Calculated properties

Cu4IBr3 in P-43m by r²SCAN+rVV10 -> ρ_calc 5.53 g cm⁻³, E_coh 3.07 eV/atom
MnFeAu2 in #225 by r²SCAN+rVV10 -> ρ_calc 13.37 g cm⁻³, energy relative to competing phases 148 meV atom⁻¹, E_coh 4.08 eV/atom, N(E_F) 0.60 per eV per atom
K2MnF5 in #15 by r²SCAN+U+rVV10 -> magnetization M 0.0 Bohr magnetons per atom
LaTa3WO12 in #6 by r2SCAN -> magnetization M 0.0 Bohr magnetons per atom
wolframite-type FeVO4 in #13 by HSE06 -> calculated smallest valence-to-conduction band separation at the same k-point 2.99 eV [measured: FeVO4 (P-1): optical gap = 2.1 eV]
Hf3Ni3Zn3H2 in #189 by r2SCAN -> rigidity modulus 60 GPa, Young's modulus E 161 GPa
alpha-FeSO4 by HSE06 -> ΔE_f -1.6 eV/atom [measured: formation enthalpy = -932 kJ/mol (powder, 298.15 K, enthalpy of solution)]
Rb2FeVO5 in #4 by r2SCAN -> FM stabilisation energy against the most favourable competing order -292 meV per magnetic atom
Hf2ZrBeN in Cmcm by r2SCAN -> rigidity modulus 101 GPa, Young's modulus E 247 GPa
RbSrBr3 in #63 by a fit to the RPA's screening (on r²SCAN's bands) -> screening parameter 1.20 Å⁻¹
Rb2PaF7 in #15 by HSE06 -> calculated energy gap 6.4 eV
rutile-type PdF2 in #136, transition: Néel by r²SCAN fit to orders, Monte Carlo -> T_N (fit to magnetic configurations) 301 K [measured: Néel temperature = 217 K (rutile)]
BaZn2As2 in #164 by PBE -> ΔE_f -0.7 eV/atom
KHg2 in P-62c by r2SCAN -> magnetization M 0.0 Bohr magnetons per atom
Y5Ni4 in #71 by r2SCAN -> rigidity modulus 20 GPa, Young's modulus E 55 GPa
Li4Ag2In in #12 by r²SCAN+rVV10 -> ρ_calc 5.01 g cm⁻³, E_coh 2.40 eV/atom, N(E_F) 0.352 per eV per atom
InI in Cmcm by r2SCAN -> magnetization M 0.0 Bohr magnetons per atom
Bi5Br9F6 in #143 by PBE -> ρ_calc 5.58 g cm⁻³, energy relative to competing phases 55 meV atom⁻¹, E_coh 2.98 eV/atom
Li8Bi2O7 in #8 by r2SCAN -> average volume per atom 12 A^3/atom
KFeBr3 in #62 by r²SCAN+rVV10 -> ΔE_f -1.2 eV/atom
L21 Pd2MnIn by r2SCAN -> maximum on-site magnetic moment 4.22 μ_B, volume magnetization μ_0M 0.80 T, abs(P(E_F)) 18 % [measured: ordered moment = 4.3 μB (cubic, for Mn, 4.2 K)]
Sc2CoSb4 in #115 by PBE -> maximum on-site magnetic moment 0.18 μ_B, volume magnetization μ_0M 0.02 T, abs(P(E_F)) 14 %, FM stabilisation energy against the most favourable competing order 0.0 meV per magnetic atom
TcSi in Pm-3m by the RPA on formation and cohesion (on PBEsol's orbitals) -> formation energy from exact exchange plus RPA correlation (EXX+RPA) -0.37 eV/atom, atomisation energy per atom within the random phase approximation (RPA) 5.96 eV/atom
TlBF4 in Pnma by r2SCAN -> magnetization M 0.0 Bohr magnetons per atom
CsCaBi in #129 by HSE06 -> average volume per atom 46 A^3/atom
FeCrO3(PO4) in #1 by r²SCAN+U -> magnetization M 0.0 Bohr magnetons per atom
PbFCl-type CaHCl by r2SCAN -> ρ_calc 2.54 g cm⁻³, energy relative to competing phases -31 meV atom⁻¹, E_coh 3.65 eV/atom [measured: density = 2.45 g/cm³ (PbClF type, 298 K)]
RbSr(CO3)F in P-6m2 by HSE06 -> average volume per atom 17 A^3/atom [measured: volume = 16.65 Å³/atom (293 K, diffraction)]
KYS2 in #166 by r²SCAN+rVV10 -> average volume per atom 25 A^3/atom [measured: volume = 25.54 Å³/atom (293 K, diffraction)]
Be7BAs3 in Amm2 by r2SCAN -> magnetization M 0.0 Bohr magnetons per atom
FeAlF5 in Immm by PBE -> ρ_calc 3.44 g cm⁻³, energy relative to competing phases 35 meV atom⁻¹, E_coh 4.83 eV/atom
rock-salt CsF in #225 by HSE06 -> magnetization M 0.0 Bohr magnetons per atom